Simulation summary

When Hf2Co2SnSb [P321] is calculated with DFT-r2SCAN, the maximum local moment m_max is 0.90 Bohr magnetons, the saturation magnetization is 0.00 T, the absolute DOS spin polarization at E_F is 0.00 % and the energy of the lowest non-ferromagnetic order relative to the ferromagnetic state is -27 meV per magnetic atom.

We ran DFT-r2SCAN on Co₂GaGe [Fm3̄m] and found that its maximum local moment m_max is 0.83 Bohr magnetons, its saturation magnetization is 0.36 T, its absolute DOS spin polarization at E_F is 27 % and its energy of the lowest non-ferromagnetic order relative to the ferromagnetic state is 50 meV per magnetic atom.

We ran DFT-r2SCAN on Cr₃CN₂ [P4/mmm] and found that its maximum local moment m_max is 1.69 Bohr magnetons, its saturation magnetization is 0.04 T and its absolute DOS spin polarization at E_F is 13 %.

When NiB₄O₇ [F4̄3m] is calculated with r2SCAN+U, the maximum local moment m_max is 1.71 Bohr magnetons, the saturation magnetization is 0.00 T and the energy of the lowest non-ferromagnetic order relative to the ferromagnetic state is -11 meV per magnetic atom.

When L12 Fe₃Pt [Pm3̄m] is calculated with DFT-r2SCAN, the maximum local moment m_max is 3.12 Bohr magnetons, the saturation magnetization is 2.08 T, the absolute DOS spin polarization at E_F is 77 % and the energy of the lowest non-ferromagnetic order relative to the ferromagnetic state is 117 meV per magnetic atom. In the lab, it shows an ordered moment of 2.7 μB (ordered fcc, for Fe) and a saturation moment per atom of 2.15 μB.

We ran r2SCAN+U on LiYVWO₆ [R3] and found that its maximum local moment m_max is 2.00 Bohr magnetons, its saturation magnetization is 0.00 T and its energy of the lowest non-ferromagnetic order relative to the ferromagnetic state is -7 meV per magnetic atom.

When Al3CrS6 [R3] is calculated with DFT-r2SCAN, the maximum local moment m_max is 2.71 Bohr magnetons, the saturation magnetization is 0.00 T and the energy of the lowest non-ferromagnetic order relative to the ferromagnetic state is -10 meV per magnetic atom.

When GeMoO₄ [C2/m] is calculated with DFT-r2SCAN, the maximum local moment m_max is 0.31 Bohr magnetons, the saturation magnetization is 0.00 T and the energy of the lowest non-ferromagnetic order relative to the ferromagnetic state is -5 meV per magnetic atom.

We ran DFT-r2SCAN on Fe3Co3Ni2 [P4mm] and found that its maximum local moment m_max is 3.07 Bohr magnetons, its saturation magnetization is 2.02 T, its absolute DOS spin polarization at E_F is 40 % and its energy of the lowest non-ferromagnetic order relative to the ferromagnetic state is 8 meV per magnetic atom.

We ran r2SCAN+U on tetragonal MoO₂ and found that its maximum local moment m_max is 1.24 Bohr magnetons, its saturation magnetization is 0.67 T, its absolute DOS spin polarization at E_F is 100 % and its energy of the lowest non-ferromagnetic order relative to the ferromagnetic state is 95 meV per magnetic atom.

We ran DFT-r2SCAN on Gd₂Ta₂O₅N₂ [I4₁22] and found that its maximum local moment m_max is 6.84 Bohr magnetons, its saturation magnetization is 0.00 T and its energy of the lowest non-ferromagnetic order relative to the ferromagnetic state is -3 meV per magnetic atom.

When CsK₂Na₃Mo₆O₁₂ [P3̄m1] is calculated with r2SCAN+U, the maximum local moment m_max is 1.79 Bohr magnetons, the saturation magnetization is 0.00 T and the energy of the lowest non-ferromagnetic order relative to the ferromagnetic state is -59 meV per magnetic atom.

We ran DFT-r2SCAN on Ti₈O₅N₃F₈ [Pm] (remark: the magnetic order is undecided) and found that its maximum local moment m_max is 0.56 Bohr magnetons, its saturation magnetization is 0.21 T and its energy of the lowest non-ferromagnetic order relative to the ferromagnetic state is 1 meV per magnetic atom.

We ran DFT-r2SCAN on Ba₂YGa [Cmcm] and found that its maximum local moment m_max is 0.09 Bohr magnetons, its saturation magnetization is 0.00 T and its absolute DOS spin polarization at E_F is 0.00 %.

When InNbI3 [P-1] is calculated with r2SCAN+rVV10, the maximum local moment m_max is 1.14 Bohr magnetons, the saturation magnetization is 0.00 T and the energy of the lowest non-ferromagnetic order relative to the ferromagnetic state is -57 meV per magnetic atom.

When Li₃MnAl₃O₈ [R3̄m] is calculated with r2SCAN+U, the maximum local moment m_max is 2.61 Bohr magnetons, the saturation magnetization is 0.00 T and the energy of the lowest non-ferromagnetic order relative to the ferromagnetic state is -2.5 meV per magnetic atom.